PBEsol run on CuO in R3m, +0.8% biaxial strain in the (0001) plane finished: volume = 11.1 Å3/atom; vs experimental value: unstrained CuO (C2/c): volume = 9.85 Å³/atom (diffraction)
HSE06 run on AgBiTe2 in I-42d finished: volume = 38.5 Å3/atom; vs experimental value: AgBiTe2 (P-3m1): volume = 29.89 Å³/atom (diffraction)
r2SCAN run on Cu2HgGeSeTe3 in Cm, -2.4% biaxial strain in the (001) plane finished: volume = 26.8 Å3/atom
PBEsol run on AuBaBiS3 in P21/m finished: volume = 24.3 Å3/atom
HSE06 run on Ag4InSn2Sb in I4/mmm finished: volume = 23.9 Å3/atom
HSE06+D3(BJ) run on In2O4Sr3Te2 in R-3m, at a pressure of 6 GPa (remark: doubtful: it relaxed to a cell whose proportions differ from the given one's by over 8%) finished: volume = 17.9 Å3/atom
r2SCAN run on Cd2PbSeTe2 in I4/mmm finished: volume = 28.5 Å3/atom
PBEsol run on PbCd4S3Se2 in I4mm finished: volume = 22.1 Å3/atom
r2SCAN run on Cu3FeNb4 in P4/mmm finished: volume = 14.7 Å3/atom
SevenNet-0 (machine-learned potential) run on β-Ga2Se3, -0.5% strain applied along the [010] axis finished: volume = 25.9 Å3/atom; vs experimental value: unstrained Ga2Se3 (Cc): volume = 24.56 Å³/atom (diffraction)
PET-OMat-S (machine-learned potential) run on V6CrGe in Pm-3 finished: volume = 13.3 Å3/atom
PBEsol run on In3S4 in C2/m finished: volume = 22.7 Å3/atom; vs experimental value: In3S4 (Fd-3m): volume = 22.02 Å³/atom (diffraction)
r²SCAN+D3(BJ) run on Xe in Im-3m finished: volume = 62.9 Å3/atom
PBEsol run on Ge6SiSn5 in P3m1, under biaxial strain of -3% in the (0001) plane finished: volume = 26.1 Å3/atom
GFN1-xTB (tight binding) run on B7NP6 in I-4m2 finished: volume = 11.1 Å3/atom
r2SCAN run on InSe in I4/mmm finished: volume = 25.1 Å3/atom
PBEsol run on AlH6LiRb2 in Fm-3m finished: volume = 12.7 Å3/atom
HSE12s run on BC3Fe2 in Fmm2 (remark: doubtful: it relaxed to a cell whose proportions differ from the given one's by over 8%) finished: volume = 8.7 Å3/atom
PBEsol run on Bi3NiPt in P21/m finished: volume = 22.8 Å3/atom
r2SCAN run on YZnIn in Imm2 finished: volume = 22.7 Å3/atom
r2SCAN run on MoS8SrW5 in P1, at a pressure of 5 GPa finished: volume = 18.2 Å3/atom
PBEsol run on Mn5Co6Ge in Immm, +2% uniaxial strain along [001] finished: volume = 11.3 Å3/atom
r2SCAN run on Ca3N6W2 in I4/mmm, under biaxial strain of +2% in the (001) plane finished: volume = 14.0 Å3/atom
r2SCAN run on SrCaS2O8 in R-3, -1.6% uniaxial strain along [0001] finished: volume = 12.8 Å3/atom
r2SCAN run on Ir3Co4Rh in P4mm, at 4.5 GPa finished: volume = 12.4 Å3/atom
HSE06 run on BaMgO8SSe in R3, at a pressure of 10 GPa finished: volume = 11.7 Å3/atom
PBEsol run on CoLaZn6 in P4/mmm (remark: not the ground state) finished: volume = 17.1 Å3/atom
PBEsol run on S8Sn2TiW in C2/m finished: volume = 21.6 Å3/atom
PBEsol run on Gd3AlO in P-4m2, at 6 GPa finished: volume = 19.8 Å3/atom
PET-MAD-S 1.6+D3(BJ) (machine-learned potential) run on C14H16Cl2N2O6 in P-1 finished: volume = 9.5 Å3/atom; vs experimental value: volume = 9.91 Å³/atom (180 K, diffraction)
PBEsol run on Zr2Ag in Cmmm finished: volume = 20.0 Å3/atom; vs experimental value: Zr2Ag (I4/mmm): volume = 21.08 Å³/atom (diffraction)
SG4 run on NiCu3Al in I4mm, at 2.5 GPa finished: volume = 11.5 Å3/atom